First-principles data

| Crystal | Space group | System | Functional | Result | observed |
|---|---|---|---|---|---|
| tetragonal Er$_2$Fe$_3$CoSi$_4$ | P$\bar{4}$m2 | - | DFT (PBE) | lattice parameter along the a axis 3.915 Å; lattice parameter c 9.548 Å | - |
| tetragonal calcium titanate | I4/mcm | ε$_{biax}$ = +2% in the (001) plane | DFT (PBE) | lattice parameter along the a axis 5.518 Å; lattice parameter c 7.736 Å; D$_{calc}$ 3.834 g cm⁻³; mean NN distance 2.065 Å; shortest center-to-vertex distance in the Ca coordination polyhedron 2.461 Å; maximum first-shell bond length around calcium 2.759 Å | unstrained CaTiO3 (I4/mcm): a = 5.498, c = 7.783 Å (298 K, diffraction); unstrained CaTiO3 (Pnma): density 4.1 g/cm³ (293 K) |
| monoclinic Na$_2$ZnS$_2$ | P2$_1$/c | - | DFT (PBE) | lattice parameter along the a axis 8.925 Å; lattice parameter b 7.085 Å; lattice parameter c 6.911 Å; D$_{calc}$ 2.672 g cm⁻³; mean NN distance 2.518 Å; angle β between the conventional lattice vectors a and c 93.48 deg | - |
| orthorhombic CsAuO$_2$ | Cmcm | - | DFT (PBEsol) | lattice parameter along the a axis 5.146 Å; lattice parameter b 12.35 Å; lattice parameter c 6.047 Å; D$_{calc}$ 6.254 g cm⁻³; mean NN distance 2.230 Å | - |
| tetragonal Ca$_5$OSe$_4$ | I4/mmm | at 4 gigapascals | DFT (PBEsol) | lattice parameter along the a axis 3.978 Å; lattice parameter c 27.54 Å; D$_{calc}$ 4.056 g cm⁻³; mean NN distance 2.632 Å; shortest center-to-vertex distance in the Se coordination polyhedron 2.685 Å; maximum first-shell bond length around selenium 3.033 Å | - |
| cubic Mg$_4$OsN$_4$ | P$\bar{4}$3m | - | DFT (PBEsol) | lattice parameter along the a axis 4.814 Å; D$_{calc}$ 5.112 g cm⁻³; mean NN distance 2.067 Å | - |
| Mo2S3Se | P3m1 | - | PBE+D3(BJ) | lattice parameter along the a axis 3.179 Å; lattice parameter c 12.23 Å; D$_{calc}$ 5.696 g cm⁻³; mean NN distance 2.422 Å | - |
| TiSiC2 | P63mc | - | DFT (PBE) | lattice parameter along the a axis 3.237 Å; lattice parameter c 10.42 Å; D$_{calc}$ 3.511 g cm⁻³; mean NN distance 1.925 Å; shortest center-to-vertex distance in the C coordination polyhedron 1.886 Å; maximum first-shell bond length around carbon 2.121 Å | - |
| trigonal BiNb$_2$SbS$_4$ | P$\bar{3}$m1 | ε$_{biax}$ = -1% in the (0001) plane | DFT (PBE) | lattice parameter along the a axis 3.352 Å; lattice parameter c 17.48 Å; D$_{calc}$ 6.295 g cm⁻³; mean NN distance 2.564 Å; shortest center-to-vertex distance in the Sb coordination polyhedron 2.773 Å; maximum first-shell bond length around antimony 2.773 Å | - |
| hexagonal TiReS$_2$Te$_2$ | P$\bar{6}$m2 | at 1 gigapascals | r²SCAN+rVV10 | lattice parameter along the a axis 3.434 Å; lattice parameter c 12.87 Å; D$_{calc}$ 6.991 g cm⁻³; mean NN distance 2.577 Å | - |
| Pd4AuAgSn4 | Pm | - | r2SCAN meta-GGA | lattice parameter along the a axis 5.641 Å; lattice parameter b 4.498 Å; lattice parameter c 7.703 Å; D$_{calc}$ 10.24 g cm⁻³; mean NN distance 2.707 Å; angle β between the conventional lattice vectors a and c 90.51 deg | - |
| BiSbSeTe2 | Cm | -0.8% uniaxial strain along [100] | r²SCAN+D3(BJ) | lattice parameter along the a axis 20.50 Å; lattice parameter b 4.260 Å; lattice parameter c 7.380 Å; D$_{calc}$ 6.912 g cm⁻³; mean NN distance 2.923 Å; shortest center-to-vertex distance in the Se coordination polyhedron 2.712 Å | - |